Computed values

compound; symmetry; lab value; functional; volume [Å³ per atom]
HfO8Pb4Ti; #117; -; hybrid DFT (HSE06); 17
Au2S2Sn; #14; -; DFT (r2SCAN); 27
Cu2TiTa3O11; Cc; -; r²SCAN+U; 12
HfTaNb2C3N; P4/mmm; -; DFT (r2SCAN); 11
AgCu3P8; #1; -; DFT (r2SCAN); 17
MgO2Zn; #156; -; DFT (r2SCAN); 12
BC2Sc2; #139; -; DFT (r2SCAN); 12
Ru2ZnGa4Ge; P42/m; -; hybrid DFT (HSE06); 17
TaON (tantalum oxynitride); #29; TaON (P21/c): volume = 10.66 Å³/atom (diffraction); DFT (r2SCAN); 12
NaLaCd2Te2S2; R-3m; -; r²SCAN+rVV10; 30
Al2CoFe7Si6; #166; -; DFT (r2SCAN); 10
AgB3Re2; #164; -; r²SCAN+rVV10; 11